orthorhombic BiSI (Pnma) / DFT-HSE06 / theoretical E_g^dir: 2.63 eV [expt.: smallest direct gap 1.63 eV (room-temperature photoluminescence peak)]
tetragonal LiCrSe2 (I4_1/amd) / r2SCAN+rVV10 / cell volume per atom: 18.2 Å3/atom